Simulation summary

When Cs$_{4}$Au$_{2}$SbP (Amm2, no. 38) is calculated with r2SCAN50, the average volume per atom is 38.6 Å³/atom.
When Ag$_{3}$Cu (I4/mmm, no. 139) is calculated with DFT-PBEsol, the average volume per atom is 15.4 Å³/atom.
We ran revM06 on Pb4Se2STe (Cmmm) and found that its average volume per atom is 30.4 Å³/atom.
When InTiZnGa (Pmmm, no. 47) is calculated with vdW-DF-cx, the average volume per atom is 16.6 Å³/atom.
When V$_{4}$GaSnC$_{2}$ (P$\bar{6}$m2, no. 187) is calculated with r2SCAN+SOC, the average volume per atom is 12.5 Å³/atom.
When VCo (P2$_{1}$/m, no. 11) is calculated with DFT-r2SCAN, the average volume per atom is 11.5 Å³/atom.
We ran PET-OMat-S (machine-learned potential) on GaAlAs2 (Pmm2) and found that its average volume per atom is 23.7 Å³/atom.
We ran CHGNet 0.3.0 (machine-learned potential) on SnSi$_{3}$Ge$_{4}$ (P3m1, no. 156) and found that its average volume per atom is 23.8 Å³/atom.
We ran DFT-PBEsol on Rb$_{4}$K$_{4}$SeS$_{3}$ (Pm, no. 6) and found that its average volume per atom is 32.4 Å³/atom.
When CuSnSb (F-43m) is calculated with DFT-r2SCAN, the average volume per atom is 23.1 Å³/atom.
When Mg$_{2}$RuIn$_{3}$ (R$\bar{3}$m, no. 166) is calculated with r2SCAN+rVV10, the average volume per atom is 20.8 Å³/atom.
When infinite-layer SrCuO$_{2}$ (P4/mmm, no. 123) (-0.8% (001) biaxial strain) is calculated with optPBE-vdW, the average volume per atom is 13.5 Å³/atom.
When ilmenite-type LN is calculated with PET-OMat-S (machine-learned potential), the average volume per atom is 11.6 Å³/atom. Experimentally, it has a volume of 11.26 Å³/atom (diffraction).
When YTiAl$_{4}$ (F$\bar{4}$3m, no. 216) is calculated with DFT-HSE06, the average volume per atom is 18.0 Å³/atom.
When InAl$_{2}$PAs$_{2}$ (P3m1, no. 156) (+1% [0001] uniaxial strain) is calculated with DFT-r2SCAN, the average volume per atom is 23.9 Å³/atom.
When NaScS2 (P-3m1) is calculated with DFT-PBEsol, the average volume per atom is 19.9 Å³/atom.
We ran MACE-MPA-0 (machine-learned potential) on SrPtAuZn (R3m) and found that its average volume per atom is 23.2 Å³/atom.
When Ti4MoCo3 (P4/mmm) is calculated with EAM (force field), the average volume per atom is 14.9 Å³/atom.
We ran SOGGA on Pb$_{4}$Zn$_{2}$Se$_{3}$Te$_{3}$ (Cm, no. 8) and found that its average volume per atom is 28.7 Å³/atom.
When antimony sulfobromide (C2/m, no. 12) (under 4 GPa) is calculated with HSE06+D3, the average volume per atom is 23.8 Å³/atom. In the lab, SbSBr (Pnma) at ambient pressure shows a volume of 26.01 Å³/atom (diffraction).
When BaPt$_{2}$As (I$\bar{4}$2d, no. 122) is calculated with HISS, the average volume per atom is 27.6 Å³/atom.
When wurtzite gallium antimonide (P6$_{3}$mc, no. 186) is calculated with DFT (LDA), the average volume per atom is 28.0 Å³/atom.
We ran DFT-r2SCAN on Cd$_{3}$HgTe$_{4}$ (Pm, no. 6) and found that its average volume per atom is 35.3 Å³/atom.
When InAl$_{4}$N$_{2}$Sb$_{3}$ (R3m, no. 160) is calculated with DFT-HSE06, the average volume per atom is 21.9 Å³/atom.